{"compound": "Ti4ZnB4", "space_group": "Immm", "method": "r2SCAN", "logarithmic average phonon frequency ω_log [meV]": 38.3, "electron–phonon coupling constant times mean square phonon energy in r2SCAN [meV²]": 497}
{"compound": "Ni2In-type cesium platinide", "method": "HSE06", "computed smallest valence-to-conduction band separation at the same k-point [eV]": 1.86}
{"compound": "Tl2Ge2O5", "space_group": "Pbcn", "method": "HSE06", "computed smallest valence-to-conduction band separation at the same k-point [eV]": 3.33, "calculated density [g/cm^3]": 6.16, "energy relative to competing phases [meV atom⁻¹]": 31}
{"compound": "ScMgB4", "space_group": "Pmmm", "system": "spin-orbit: if heavy", "method": "r2SCAN", "r2SCAN square-wire resistivity ρ (w = 8 nm, T = 300 K, any SOC correction included) [μΩ-cm]": 21.9}
{"compound": "Nb2Co2InSb", "space_group": "P-4m2", "system": "temperature: 300", "method": "Boltzmann equation in r2SCAN+rVV10", "average lattice thermal conductivity at 300 K (r2SCAN+rVV10) [W m-1 K-1]": 19.1, "lattice thermal conductivity along the least conductive direction at 300 K (BTE, r2SCAN) [W m-1 K-1]": 18.52, "anisotropy factor κ_lat(max)/κ_lat(min) at T = 300 K from the BTE with the r2SCAN meta-GGA": 1.04, "average relative linewidth ⟨Γ/ω⟩ at 300 K from the r2SCAN phonon Boltzmann equation [%]": 0.58, "off-diagonal share of the lattice thermal conductivity at 300 K from r2SCAN Boltzmann transport [%]": 0.74}
{"compound": "CuAsTe", "space_group": "C2/c", "system": "temperature: 300", "method": "r2SCAN+rVV10", "κ_L along the highest-κ direction at 300 K (r2SCAN, BTE) [W m-1 K-1]": 1.30, "direction-averaged phonon thermal conductivity of the isotopically pure crystal at 300 K from the Boltzmann transport equation with r2SCAN [W m-1 K-1]": 0.94, "fractional four-phonon contribution to the inverse lifetime of heat-carrying phonons at 300 K from Boltzmann transport theory at the r2SCAN level [%]": 31.0, "phonon mean free path at 50% cumulative lattice thermal conductivity at 300 K (BTE, r2SCAN) [nm]": 9.1, "lattice contribution to the thermal conductivity along a at 300 K (Boltzmann transport, r2SCAN functional) [W m-1 K-1]": 1.08, "component of the lattice thermal conductivity tensor along b at 300 K (DFT-r2SCAN, BTE) [W m-1 K-1]": 0.49}
{"compound": "Hf2Zr5Ti2O9", "space_group": "P31m", "method": "r2SCAN+U", "magnetic moment per atom [Bohr magnetons per atom]": 0.00}
{"compound": "TiFe6Co", "space_group": "I4/mmm", "method": "phonons alone in PBEsol, with the spins held in order, at 300 K", "phonon-limited electrical resistivity at 300 K [μΩ-cm]": 11.63, "phonon-limited electron MFP at 300 K [nm]": 8.8}
{"compound": "CdSbAs", "space_group": "I212121", "system": "temperature: 300", "method": "derived from AMSET without the carriers' screening of phonons (r2SCAN's bands fitted to HSE06's, with spin-orbit coupling), and from the phonons' Boltzmann equation (r2SCAN+rVV10)", "dimensionless figure of merit at 600 K, optimized over hole concentration, with the phonon thermal conductivity scaled from 300 K": 0.41}
{"compound": "cubic rubidium nickel fluoride", "method": "r2SCAN+U", "V/N [Å³ per atom]": 13.6, "measured": "RbNiF3 (P63/mmc): volume = 14.09 Å³/atom (diffraction)"}
{"compound": "CaV4O11", "space_group": "Cmcm", "system": "(010) surface plane", "method": "r2SCAN", "E_surf [J/m^2]": 0.28}
{"compound": "NaMo2O4", "space_group": "P-1", "system": "spin-paired calculation", "method": "HSE06", "computed energy band gap [eV]": 0.77}
{"compound": "Ac2BiO2", "space_group": "Cmce", "system": "(310) surface plane", "method": "r2SCAN", "E_surf [J/m^2]": 0.78}
{"compound": "Bi2O2Se (bismuth oxyselenide)", "space_group": "I4/mmm", "method": "HSE06", "computed smallest valence-to-conduction band separation at the same k-point [eV]": 2.19, "calculated density [g/cm^3]": 9.55, "energy relative to competing phases [meV atom⁻¹]": -29}
{"compound": "MgGeN2 (magnesium germanium nitride)", "space_group": "I-42d", "system": "temperature: 300, mass of: Ge, mass: 28.1", "method": "Boltzmann equation in r2SCAN+rVV10, with Ge's mass set to 28.1", "relative coherence contribution to the lattice thermal conductivity at 300 K (BTE, r2SCAN, one element's mass changed) [%]": 0.48, "r2SCAN BTE 4ph share of heat-carrying phonon scattering at T = 300 K with mass substitution on one element [%]": 2.2, "Λ_50 at 300 K (phonon BTE, r2SCAN, mass of one element changed) [nm]": 141.5, "r2SCAN phonon thermal conductivity in the a direction at 300 K from Boltzmann transport theory with one element's mass artificially altered [W m-1 K-1]": 86.45, "b-direction κ_ph at 300 K from the Peierls–Boltzmann equation at the r²SCAN level, with one element assigned a different atomic mass [W m-1 K-1]": 86.45, "c-axis lattice thermal conductivity at 300 K from the Boltzmann transport equation in r2SCAN with the atomic mass of one element altered [W m-1 K-1]": 89.25}
{"compound": "CaPdO3", "space_group": "Cmcm", "method": "r2SCAN", "magnetic moment per atom [Bohr magnetons per atom]": 0.00}
{"compound": "FeAl3 (iron trialuminide)", "space_group": "P42/mnm", "method": "r2SCAN", "E_f [eV per atom]": -0.21, "measured": "FeAl3 (C2/m): formation enthalpy = -25 kcal/mol (298 K)"}
{"compound": "Mg3Zr4N7", "space_group": "I4/mmm", "system": "wavelength: 1064, thickness: 10", "method": "PBEsol", "lowest plasma energy E_p over electric-field directions [eV]": 2.06, "second-largest principal plasma energy ħω_p as a fraction of the largest": 1, "energy width ΔE of the transparent range above the lowest plasmon resonance [eV]": 0.08, "R(1064 nm) [%]": 61, "quasi-static Q_LSPR (−ε_1/ε_2) at 1064 nm": 1.45, "color coordinate L*": 54}
{"compound": "Fe4CoCu", "space_group": "P3m1", "method": "r2SCAN", "V/N [Å³ per atom]": 11.6}
{"compound": "delafossite CuRhO2", "system": "temperature: 300", "method": "HSE06", "HSE06 κ_ph(300 K) along the crystallographic c axis from the Peierls–Boltzmann equation [W m-1 K-1]": 100.44, "κ_L enhancement of the isotopically pure crystal over natural abundance at 300 K in HSE06 [%]": 3.7}
{"compound": "NdTiNbO6", "space_group": "P3", "method": "r2SCANh, of the electrons alone, at long wavelengths", "Δn": 0.239, "real part of the refractive index": 2.103}
{"compound": "PbHfCl6", "space_group": "P42/m", "method": "r2SCAN+rVV10", "magnetic moment per atom [Bohr magnetons per atom]": 0.00}
{"compound": "Ge4Se3S", "space_group": "R3m", "method": "r2SCAN", "compression modulus [GPa]": 31}
{"compound": "Zr2Te3", "space_group": "R-3", "method": "r2SCAN+rVV10", "V/N [Å³ per atom]": 28.4}
{"compound": "ScZr3Os4", "space_group": "Im-3m", "system": "(100) surface plane", "method": "PBEsol", "work function φ [eV]": 4.01}
{"compound": "LiBeTaO4", "space_group": "Pnma", "method": "HSE06", "V/N [Å³ per atom]": 9.6}
{"compound": "Te2SO7", "space_group": "Pmn21", "system": "scheme: MBD, parts: layers", "method": "HSE06 without dispersion (on r2SCAN+D4's structures)", "exfoliation energy (HSE06, no vdW correction) [meV/Å^2]": 22.5}
{"compound": "In2Ga2TeSe3Cl4", "space_group": "P1", "method": "HSE06", "E_f [eV per atom]": -0.90}
{"compound": "La4Si3", "space_group": "I-43d", "system": "temperature: 600, bands: hse06", "method": "Boltzmann transport with scattering in proportion to the density of states (r2SCAN's bands fitted to HSE06's, with spin-orbit coupling)", "S (undoped, T = 600 K, τ⁻¹ ∝ DOS) [μV K⁻¹]": 36}
{"compound": "CuO", "space_group": "I41/acd", "method": "r2SCAN+U", "magnetic moment per atom [Bohr magnetons per atom]": 0.00}
{"compound": "Be3P2 (beryllium phosphide)", "space_group": "I-42d", "system": "temperature: 300, bands: hse06, carriers: electrons, doping: 19", "method": "AMSET without the carriers' screening of phonons (r2SCAN's bands fitted to HSE06's, with spin-orbit coupling)", "electron mobility at 300 K (AMSET) [cm²/(V s)]": 586, "second-best-axis μ_n at 300 K computed with AMSET [cm²/(V s)]": 757, "Fröhlich scattering fraction for electrons in the impurity-free crystal at 300 K [%]": 81, "polar optical phonon scattering rate of electrons in the pure crystal at 300 K [per ps]": 8.1, "electron drift mobility μ computed using AMSET at a carrier density of 10¹⁹ cm⁻³ and 300 K [cm²/(V s)]": 180, "electrical conductivity at an electron concentration of 10¹⁹ cm⁻³ and 300 K (AMSET) [S/cm]": 289}
{"compound": "Ba4PdAs2", "space_group": "I-42d", "method": "r2SCAN+rVV10", "calculated density [g/cm^3]": 5.60, "energy relative to competing phases [meV atom⁻¹]": 9, "cohesive energy [eV per atom]": 3.91}